Crystal; Symmetry; Case; Theory; Remark; Average volume per atom [Å³ per atom]; expt.
orthorhombic Sn2CSi5; Cmm2; -; PET-OMat-S (machine-learned potential); -; 21; -
monoclinic ordered In0.25Al0.75P; Pm; pressure: 0.5 GPa; PET-MAD-S 1.6 (machine-learned potential); -; 22; -
trigonal ZrS2 (zirconium disulfide); P-3m1; ε_biax = -1.5% in the (0001) plane; PET-OMat-S+D3(BJ) (machine-learned potential); -; 21; -
orthorhombic SrPbTi2O6; Pmm2; ε_biax = +1.6% in the (100) plane; MACE-MPA-0 (machine-learned potential); -; 13; -
Zn5S4Se; R3m; -; r²SCAN+D4; -; 20; -
wurtzite zinc telluride; -; -; revPBE+D3(BJ); -; 28; volume 27.59 Å³/atom (diffraction)
SrCo2O3; Cmmm; +1.6% biaxial strain in the (010) plane; CHGNet 0.3.0 (machine-learned potential); doubtful: it relaxed to a cell whose proportions differ from the given one's by over 8%; 14; -
monoclinic ordered Ge0.5Sn2.5N4; Pm; -; SevenNet-0 (machine-learned potential); -; 17; -
monoclinic Ru2Ir; C2/c; -; DFT-LDA; -; 13; -
orthorhombic Sn2PbSi; Pmm2; ε_biax = -1.5% in the (001) plane; MACE-MPA-0 (machine-learned potential); -; 32; -
orthorhombic GeSi2O6; C222; -; DFT-LDA; -; 14; -
1T-TiSSe; -; -; rev-vdW-DF2; -; 20; -
orthorhombic K2Au4CdS4; Ibam; -; DFT (PBE); -; 26; volume 24.60 Å³/atom (diffraction)
rhombohedral ordered ZnSe0.5Te0.5; R3m; ε_biax = +1.5% in the (0001) plane; DFT (PBEsol); -; 26; -
hexagonal AlMoCo6; P-6m2; ε_biax = +1.6% in the (11-20) plane; DFT (PBE); -; 12; -
Mg7Ni8Al3; C2/m; -; DFT (PBE); -; 14; -
orthorhombic Ta2TiSi6; C222; [010] axis strained uniaxially by -1%; DFT (PBEsol); -; 14; -
rock salt molybdenum mononitride; -; -; SevenNet-l3i5 (machine-learned potential); -; 10; MoN (P63mc): volume 10.01 Å³/atom (diffraction)
TaRu2Al; P4/mmm; -; DFT (PBE); -; 15; -
defect chalcopyrite CdAl2Te4; -; [100] axis strained uniaxially by -2%; DFT (PBE); -; 33; -
fluorite-type AuIn2; -; ε_biax = +0.5% in the (001) plane; PBEsol+D3(BJ); -; 22; unstrained AuIn2 (Fm-3m): volume 22.91 Å³/atom (diffraction)
rhombohedral BAlSb2; R3m; ε_biax = +0.5% in the (0001) plane; r2SCAN meta-GGA; -; 24; -
B2 CdY; -; -; r2SCAN meta-GGA; -; 26; volume 25.72 Å³/atom (diffraction)
cubic KCaZrTaO6; F-43m; pressure: 4 GPa; r2SCAN meta-GGA; -; 13; -
monoclinic B3P2As; Cm; -; DFT (PBEsol); -; 12; -
beta-titanium tribromide; P63/mcm; ε_biax = +2.4% in the (0001) plane; DFT-LDA; -; 25; unstrained TiBr3 (R-3): volume 28.21 Å³/atom (diffraction)
orthorhombic ordered In0.5Ga0.5P0.5As0.5; Pmm2; -; WC; -; 24; -
tetragonal TaRhCo2; P4/mmm; -; r²SCAN+rVV10; -; 13; -
orthorhombic CoNi2Si6; Immm; ε_biax = -1.5% in the (001) plane; MACE-MPA-0 (machine-learned potential); -; 13; -
CdHgZnTe3; Cm; Cm order with 57% unlike pairs; Stillinger-Weber (force field); -; 32; -
double perovskite Sr2IrCoO6; I4/m; -; PET-OMat-S (machine-learned potential); -; 13; -
orthorhombic ScGeSbTe4; F222; I-4m2 atomic arrangement; PET-OMat-S (machine-learned potential); -; 31; -